First-principles data

* Eu2Tl3In [P3m1]: r²SCAN average QTAIM atomic volume of Eu 23.1 Å3, average QTAIM atomic volume of Tl 33.4 Å3, average QTAIM atomic volume of In 30.9 Å3
* Ti2BiN [P63/mmc]: r²SCAN dip position in the reflection spectrum 520 nm, reflectance at the local minimum of the reflection spectrum 50 %
* tungsten sulfide selenide (WSeS) [P-3m1]: GW (G0W0 from r2SCAN) theoretical min. direct gap 2.06 eV, Z(VBM) 0.76, QP renormalization factor Z_CBM 0.78, theoretical band gap including spin-orbit coupling 1.33 eV, theoretical E_g^dir (with SOC) 1.85 eV; vs experiment: WSeS (P3m1): optical gap = 1.89 eV (film, 1 layer, 4 K, reflectance contrast and photoluminescence); WSeS (alloy, P63/mmc): optical gap = 1.77 eV (1 layer, micro-photoluminescence peak)
* Ag2SbBr6 [Pnnm]: r2SCAN+rVV10 average imaginary part of the interband relative permittivity (800–2500 nm) 4.5
* NbRuRhPt [Pmmm]: r²SCAN N(E_F) with SOC 0.46 per eV per atom, cohesive energy including spin-orbit coupling 6.27 eV/atom
* CuCdPtO4 [Imma]: HSE theoretical electronic band gap 2.78 eV
* Ba4ZnAl3 [Pmm2]: r²SCAN average QTAIM atomic volume of Ba 35.3 Å3, average QTAIM atomic volume of Zn 38.5 Å3, average QTAIM atomic volume of Al 38.6 Å3
* B2 barium monoselenide: r2SCAN+rVV10 pressure derivative of the band gap -34.2 meV/GPa, theoretical band-gap deformation potential dE_g/d ln V 1.55 eV, theoretical hydrostatic deformation potential of the lowest direct gap (dE/d ln V) 2.10 eV, bulk modulus of elasticity 45.3 GPa; vs experiment: BaSe (Fm-3m): bulk modulus = 43.4 GPa
* FeCuSb [P4/nmm]: r²SCAN G-modulus 46.0 GPa, Young's modulus E 121 GPa, negative ratio of transverse to axial strain 0.31, mass per unit volume 8.37 g/cm³, bulk modulus of elasticity 106 GPa, A_U 0.47
* Pd6Cu5Bi [Cmmm]: r²SCAN volume-normalised absorption cross-section of a small spherical particle in water over 400–700 nm 19 μm²/μm³, volume-normalised absorption cross-section of a small spherical particle in water over 700–1350 nm 4.8 μm²/μm³
* C3H4LiN7O [P-1]: r2SCAN+rVV10 formation energy -0.21 eV/atom
* K2GaCl4F [P4/mmm]: r2SCAN+rVV10 m_e* in the ab plane 0.52 m0, electron effective mass along c 0.72 m0